DFT results

Compound & Space group & System & Theory & Mean atomic volume [Å3/atom] & experiment \\
\hline
NbLi$_{3}$S$_{3}$Te & No. 160 & biaxial ε$_{∥}$ = -1%, (0001) plane & PET-OMat-S (machine-learned potential) & 29.5 & - \\
magnesium oxide (MgO) & - & +0.75% uniaxial deformation along [111] & GGA-PBEsol & 9.4 & unstrained MgO (Fm-3m): volume = 9.34 Å³/atom (diffraction) \\
C49 TiSi2 & Cmcm & +2% biaxial strain in the (100) plane & SevenNet-0 (machine-learned potential) & 14.6 & unstrained TiSi2 (Fddd): volume = 14.14 Å³/atom (diffraction) \\
Cd$_{3}$Hg$_{2}$S$_{4}$Se & No. 160 & biaxial ε$_{∥}$ = +1%, (0001) plane & DFT-LDA & 25.5 & - \\
stannite HgCu$_{2}$SiTe$_{4}$ & No. 121 & - & r2SCAN meta-GGA & 28.0 & - \\
FeSi-type RuGe & - & - & GGA-PBEsol & 14.1 & - \\
gallium aluminum telluride (Ga$_{7}$AlTe$_{8}$) & No. 156 & - & r2SCAN+D3(BJ) & 30.5 & - \\
Ti$_{2}$Sr$_{2}$Ba$_{2}$Te$_{7}$Se & No. 1 & under 6 GPa & GGA-PBEsol & 28.7 & - \\
ZnMg$_{3}$CdS$_{2}$Te$_{3}$ & No. 8 & - & GGA-PBEsol & 27.8 & - \\
lithium platinum hydride (Li$_{2}$PtH$_{6}$) & No. 225 & - & optB88-vdW & 8.3 & - \\
RbIrS2 & P-3m1 & - & GGA-PBEsol & 20.9 & - \\
Sc-Zr-Ru-Pt compound ScZrRuPt & No. 216 & biaxial ε$_{∥}$ = +2%, (001) plane & MS2 & 17.4 & - \\
V-Rh compound VRh$_{2}$ & No. 63 & - & GGA-PBEsol & 13.3 & - \\
LaPd4Au & Cmmm & - & GGA-PBEsol & 18.4 & - \\
Sn3Si7 & I-4m2 & - & GGA-PBEsol & 23.8 & - \\
iridium gallium oxide (IrGaO$_{4}$) & No. 109 & - & rev-vdW-DF2 & 10.5 & - \\
Pb5SnS4Se2 & P-3m1 & -1.2% biaxial strain in the (11-20) plane & SevenNet-l3i5 (machine-learned potential) & 27.3 & - \\
ruthenium platinum oxide (RuPtO$_{4}$) & No. 65 & biaxial ε$_{∥}$ = -1.2%, (001) plane & AM05 & 10.4 & - \\
Zr-Ta-Nb compound ZrTaNb$_{2}$ & No. 225 & - & HSE06 hybrid DFT & 18.9 & - \\
La-Ni-Ga compound La$_{2}$NiGa$_{3}$ & No. 25 & - & HSEsol & 21.8 & - \\
IrLaSiP & No. 129 & - & HSEsol & 19.3 & - \\
wurtzite MgTe & - & biaxial ε$_{∥}$ = +1.5%, (0001) plane & DFT-LDA & 33.4 & unstrained MgTe (P63mc): volume = 32.42 Å³/atom (diffraction) \\
Zn3SSeTe & Cm & - & r2SCAN+D4 & 23.1 & - \\
Mo-Ni compound MoNi$_{3}$ & No. 194 & - & BEEF-vdW & 12.1 & MoNi3 (Pmmn): volume = 11.90 Å³/atom (diffraction) \\
Sc-Hf-Ru compound Sc$_{2}$HfRu$_{2}$ & No. 164 & - & MACE-MPA-0 (machine-learned potential) & 19.7 & - \\
Ga$_{5}$As$_{4}$Sb & No. 119 & - & GGA-PBEsol & 23.8 & - \\
Mo-Ni-Al compound MoNi$_{3}$Al$_{2}$ & No. 123 & - & SevenNet-l3i5 (machine-learned potential) & 12.4 & - \\
Zr-Co-Ir-In compound Zr$_{2}$CoIr$_{3}$In$_{2}$ & No. 21 & - & GGA-PBEsol & 16.4 & - \\
cesium sodium tin oxide (CsNaSn$_{2}$O$_{3}$) & No. 5 & - & MACE-MPA-0 (machine-learned potential) & 26.1 & - \\
MgSr$_{2}$BN$_{3}$ & No. 123 & - & r2SCAN meta-GGA & 15.9 & - \\
HgCd3Te4 & Pmm2 & - & r2SCAN meta-GGA & 35.3 & - \\
magnesium cadmium oxide (Mg$_{2}$CdO$_{3}$) & No. 71 & - & OFR2 & 10.7 & - \\